First-principles data

- Mg3BN3 (P4/mmm, no. 123), uniaxial strain ε = +1% along [001]: HSE06 hybrid DFT cell length a 3.071 Å, c lattice constant 7.938 Å, ρ 2.788 g/cc, mean nearest-neighbour (NN) spacing 1.756 Å, smallest first-neighbour distance of nitrogen 1.340 Å, distance from nitrogen to the furthest atom in its first coordination sphere 2.172 Å [experimental value: Mg3BN3 (tetragonal, high-pressure phase): density 2.8 g/cm³ (calculated from lattice parameters)]
- NpFe2Si2 (I4/mmm, no. 139), (001)-plane biaxial strain: +4.5%, cell clamped out of plane: PBEsol+SOC (remark: doubtful) density of electronic states g(E) within roughly 0.2 eV on either side of the Fermi level 1.845 states/eV per atom, highest spin moment of any atom 0.032 μ_B
- Ba2Zn2GeSn (P-6m2), +3% uniaxial strain along [0001]: DFT (PBEsol) mean atomic volume 29.3 Å3/atom
- YScGa2O6 (P-3, no. 147): DD-RSH-CAM calculated band-gap energy 5.88 eV
- LuNbN2 (P63/mmc): SCAN+rVV10 formation energy from the elements -1.83 eV atom⁻¹
- V3Mo3Si2 (R32, no. 155): vdW-DF3-opt1 density of electronic states g(E) within roughly 0.2 eV on either side of the Fermi level 0.421 states/eV per atom
- Mg2Be4Se3Te3 (P3m1, no. 156): r2SCAN meta-GGA mean atomic volume 23.0 Å3/atom
- V2WO8 (Cmm2, no. 35), ε_biax = +1% in the (001) plane: DFT (PBEsol) direction-averaged hole mass mh (harmonic mean) 1.911 m_0, strain energy 3.000 meV/atom, average in-plane stress (tensile positive) 4.037 GPa
- PdTe2 (P-3m1), +1.5% biaxial strain in the (10-10) plane: PET-OMat-S (machine-learned potential) mean atomic volume 25.8 Å3/atom [experimental value: unstrained PdTe2 (P-3m1): volume 23.90 Å³/atom (113 K, diffraction)]
- Ti2W2Co2NiPt (Cmmm): SevenNet-0 (machine-learned potential) (remark: without LO-TO splitting) highest Γ-point phonon frequency 268 cm-1
- Ti4Si2CN (P-3m1, no. 164): optB88-vdW formation energy from the elements -1.08 eV atom⁻¹
- B20 FeSi, ε_biax = -3% in the (110) plane: r2SCAN meta-GGA calculated band-gap energy 0.22 eV [experimental value: unstrained FeSi (B20, P213): band gap 0.06 eV (approximate value)]
- C2H8CdI2N4Se2 (P2_1/c, no. 14): SevenNet-l3i5+D3(BJ) (machine-learned potential) Voigt–Reuss–Hill shear modulus 4.04 GPa, Hill-averaged Young's modulus 10.68 GPa, Voigt-Reuss-Hill Poisson ratio ν_VRH 0.322, polycrystalline P-wave velocity 2.140 km s⁻¹, transverse acoustic velocity vT in polycrystalline form 1.096 km s⁻¹, elastic-constant Debye temperature TD 145.3 K
- Zr6PdSn (P3, no. 143): PET-OMAD-S (machine-learned potential) B0 105 GPa
- Sr2Cr3As2O2 (I4/mmm), no spin: DFT (PBEsol) mean atomic volume 15.5 Å3/atom
- pyrite-type PbO2: SCAN (remark: doubtful: it includes the strain energy of another functional's geometry) formation energy from the elements -0.90 eV atom⁻¹ [experimental value: PbO2 (P42/mnm): formation enthalpy -276.65 kJ/mol (298 K)]